Computed values

GW (G0W0 from PBEsol) gives AlBN$_2$ (Pmm2, orthorhombic) (under 6 GPa pressure) a calculated smallest valence-to-conduction band gap at the same k-point of 4.193 eV. HSE06@PBE predicts that Ca$_2$BiNbO$_6$ (I4/m, tetragonal) has a calculated smallest valence-to-conduction band gap at the same k-point of 3.359 eV. DFT-LDA gives YTaO$_4$ (P$\bar{4}$m2, tetragonal) (under 4 GPa pressure) a calculated smallest valence-to-conduction band gap at the same k-point of 2.769 eV. When YTaO4 (C2/c) at ambient pressure is measured, the optical gap is 5.0 eV (single crystal, absorption edge from Tauc plots of polarized transmittance). HSE06@PBE gives Sr$_2$LaTaO$_6$ (Pmm2, orthorhombic) a calculated smallest valence-to-conduction band gap at the same k-point of 4.233 eV. HSE06@PBE predicts that Sn$_2$GeSiO$_8$ (C2, monoclinic) (ε_[100] = -3%, uniaxial) has a calculated smallest valence-to-conduction band gap at the same k-point of 4.402 eV. HSE06@PBE gives CdZnS$_2$ (P3m1, trigonal) a calculated smallest valence-to-conduction band gap at the same k-point of 2.313 eV. TASK predicts that Sn2Ge2S7Se (P3m1) (at 8 GPa) has a calculated smallest valence-to-conduction band gap at the same k-point of 1.268 eV. PBEsol+D3(BJ) gives Mg$_2$SnGeO$_6$ (R3, rhombohedral) a calculated smallest valence-to-conduction band gap at the same k-point of 3.046 eV. HSE06@PBE predicts that a sheet of MoSSe has a calculated smallest valence-to-conduction band gap at the same k-point of 2.025 eV. PBEsol+D3(BJ) gives MgSiSb$_2$ (Pna2$_1$, orthorhombic) a calculated smallest valence-to-conduction band gap at the same k-point of 0.962 eV. PBE+D3 predicts that MgZnO$_2$ (P3m1, trigonal) (+1% biaxial strain parallel to (0001)) has a calculated smallest valence-to-conduction band gap at the same k-point of 1.780 eV. When MgZnO2 (alloy, P63mc) is measured, the band gap is 4.5 eV (film). PBE0@PBE predicts that CaAl$_2$SnO$_6$ (R$\bar{3}$, rhombohedral) (under 3 GPa pressure) has a calculated smallest valence-to-conduction band gap at the same k-point of 6.835 eV. r²SCAN gives Zn$_2$Al$_2$O$_5$ (P6$_3$/mmc, hexagonal) a calculated smallest valence-to-conduction band gap at the same k-point of 2.673 eV. GGA-PBE gives InAlSb2 (P3m1) a calculated smallest valence-to-conduction band gap at the same k-point of 0.465 eV. HSE06@PBE predicts that SiGe$_5$N$_8$ (R$\bar{3}$m, rhombohedral) (shear strain of +2.25% between the [11$\bar{2}$0] and [1$\bar{1}$00] directions) has a calculated smallest valence-to-conduction band gap at the same k-point of 3.231 eV. GW (G0W0 from PBE) gives Mg$_4$As$_2$Te (P$\bar{6}$m2, hexagonal) a calculated smallest valence-to-conduction band gap at the same k-point of 1.628 eV. RPBE predicts that Ga$_5$AlN$_6$ (Cm, monoclinic) (+4.5% biaxial strain parallel to (100)) has a calculated smallest valence-to-conduction band gap at the same k-point of 1.248 eV. HSE gives a sheet of WSSe (-2% biaxial strain in its plane) (remark: doubtful: the step to a band edge, which was taken from another method's bands, may not hold here) a calculated smallest valence-to-conduction band gap at the same k-point of 2.790 eV. GGA-PBE predicts that Mg$_3$Se$_2$Te (P3m1, trigonal) (+1.5% biaxial strain parallel to (0001)) has a calculated smallest valence-to-conduction band gap at the same k-point of 1.773 eV. vdW-DF-cx predicts that Ba2S3 (I41md) (+3% uniaxial strain along [001]) has a calculated smallest valence-to-conduction band gap at the same k-point of 1.321 eV. GGA-PBE gives half-Heusler ZrCoBi a calculated smallest valence-to-conduction band gap at the same k-point of 1.667 eV. HSE06@PBE gives MgZn$_2$O$_3$ (P3m1, trigonal) (+1.5% biaxial strain parallel to (10$\bar{1}$0)) a calculated smallest valence-to-conduction band gap at the same k-point of 2.894 eV. In experiments on MgZn2O3 (alloy, P63mc), the band gap is 3.99 eV (film, optical transmission). HSE06@PBE gives Pb4Sn2Nb2O13 (Imm2) a calculated smallest valence-to-conduction band gap at the same k-point of 3.116 eV. HSEsol predicts that Be$_5$CdO$_6$ (Cm, monoclinic) (fixed Be$_5$ZnO$_6$ cell) has a calculated smallest valence-to-conduction band gap at the same k-point of 5.277 eV. SCAN gives InGa3N4 (Pm) a calculated smallest valence-to-conduction band gap at the same k-point of 1.268 eV. Experiment gives InGa3N4 (alloy, P63mc) a band gap of 2.55 eV (film, 105 nm, 295 K, optical transmission). GGA-PBEsol gives SnHfO$_4$ (Cmmm, orthorhombic) a calculated smallest valence-to-conduction band gap at the same k-point of 2.291 eV. revPBE predicts that cubic perovskite SrTiO$_3$ (ε_[111] = -1.2%, uniaxial) has a calculated smallest valence-to-conduction band gap at the same k-point of 2.219 eV. When unstrained SrTiO3 (cubic perovskite, Pm-3m) is measured, the smallest direct gap is 3.75 eV (Γ-Γ). SCAN predicts that Mg$_2$GeSiO$_6$ (R3, rhombohedral) has a calculated smallest valence-to-conduction band gap at the same k-point of 5.516 eV. HSE gives Al$_5$BN$_6$ (P3m1, trigonal) a calculated smallest valence-to-conduction band gap at the same k-point of 5.537 eV. HSE06@PBE gives HfSiO$_4$ (I4$_1$/amd, tetragonal) (shear strain of +1.5% between the [110] and [001] directions) a calculated smallest valence-to-conduction band gap at the same k-point of 7.895 eV. DFT-LDA gives Mg$_2$Ge$_2$N$_3$Cl$_3$ (R3, rhombohedral) (+3.6% (10$\bar{1}$0) biaxial strain, out-of-plane dimension fixed) a calculated smallest valence-to-conduction band gap at the same k-point of 1.468 eV. PBE0 gives CdIn$_2$Se$_4$ (P$\bar{4}$2m, tetragonal) (ε_[100] = -1.2%, uniaxial) a calculated smallest valence-to-conduction band gap at the same k-point of 2.469 eV. As measured, unstrained CdIn2Se4 (α, P-42m) has a smallest direct gap of 1.65 eV (thermoreflectance).